{"compound": "C54 Al2Ru", "method": "MACE-MPA-0 (machine-learned potential)", "volume [Å3/atom]": 13.8}
{"compound": "NiCo2Mn3Ge6", "space_group": "Cmmm", "method": "PET-OMat-S (machine-learned potential)", "volume [Å3/atom]": 14.5}
{"compound": "ordered Zr0.5Ti0.5O2", "space_group": "P-4m2", "method": "SevenNet-l3i5 (machine-learned potential)", "volume [Å3/atom]": 10.9}
{"compound": "Ni3IrSi8", "space_group": "Cmmm", "method": "SevenNet-0 (machine-learned potential)", "volume [Å3/atom]": 13.9}
{"compound": "GeSn2", "space_group": "P-3m1", "method": "GFN1-xTB (tight binding)", "volume [Å3/atom]": 30.1}
{"compound": "ordered Hf0.25Ti0.75O2", "space_group": "C222", "system": "+1.5% biaxial strain parallel to (100)", "method": "CHGNet 0.3.0 (machine-learned potential)", "volume [Å3/atom]": 12.5}
{"compound": "InN", "space_group": "P63/mmc", "method": "rSCAN", "volume [Å3/atom]": 13.0, "experiment": "InN (P63mc): volume 15.39 Å³/atom (diffraction)"}
{"compound": "rutile germania", "space_group": "P4_2/mnm", "method": "PET-OMat-S (machine-learned potential)", "volume [Å3/atom]": 9.8, "experiment": "volume 9.21 Å³/atom (diffraction)"}
{"compound": "B2 CoAl", "space_group": "Pm-3m", "method": "optB88-vdW", "volume [Å3/atom]": 11.5}
{"compound": "Al4NiPt3", "space_group": "R3", "system": "under uniaxial strain of -1.5% in the [11-20] direction", "method": "PET-OMat-S (machine-learned potential)", "volume [Å3/atom]": 14.2}
{"compound": "AlGa2As3", "space_group": "P-4m2", "system": "+3% biaxial strain parallel to (110)", "method": "GFN1-xTB (tight binding)", "volume [Å3/atom]": 23.8}
{"compound": "ordered Na0.5Li0.5S", "space_group": "P3m1", "method": "SevenNet-l3i5 (machine-learned potential)", "volume [Å3/atom]": 19.7}
{"compound": "Ag6AuPd", "space_group": "P4/mmm", "system": "-1.6% biaxial strain parallel to (001)", "method": "EAM (force field)", "volume [Å3/atom]": 16.4}
{"compound": "orthorhombic CsPbBr3", "space_group": "Pnma", "system": "-2.4% biaxial strain in the (001) plane", "method": "PBEsol", "volume [Å3/atom]": 35.6, "experiment": "unstrained CsPbBr3 (Pnma): volume 39.66 Å³/atom (293 K, diffraction)"}
{"compound": "W2Ta5C7", "space_group": "R-3m", "system": "under uniaxial strain of -1% in the [1-100] direction", "method": "PBE", "volume [Å3/atom]": 11.0}
{"compound": "ordered In0.2Al0.8P", "space_group": "R3m", "method": "SCAN", "volume [Å3/atom]": 21.4}
{"compound": "WSiC2", "space_group": "P63mc", "system": "+3% biaxial strain in the (0001) plane", "method": "PET-OMat-S (machine-learned potential)", "volume [Å3/atom]": 12.2}
{"compound": "zinc-blende cadmium sulphide", "space_group": "F-43m", "method": "PW91", "volume [Å3/atom]": 25.8, "experiment": "volume 24.81 Å³/atom (diffraction)"}
{"compound": "Mo2TiCN2", "space_group": "P-3m1", "method": "PBEsol", "volume [Å3/atom]": 9.8}
{"compound": "Cd3SSe2", "space_group": "Cm", "method": "Stillinger-Weber (force field)", "volume [Å3/atom]": 26.7}
{"compound": "ZnCo6GeC2", "space_group": "P4/mmm", "system": "-0.8% biaxial strain parallel to (001)", "method": "PET-OMAD-S (machine-learned potential)", "volume [Å3/atom]": 9.9}
{"compound": "CaGeS2", "space_group": "R-3m", "method": "rSCAN", "volume [Å3/atom]": 21.7}
{"compound": "SnSiGe2", "space_group": "P-4m2", "method": "rVV10", "volume [Å3/atom]": 26.2}
{"compound": "CuCs2AsI6", "space_group": "Fm-3m", "method": "SevenNet-0 (machine-learned potential)", "volume [Å3/atom]": 39.1}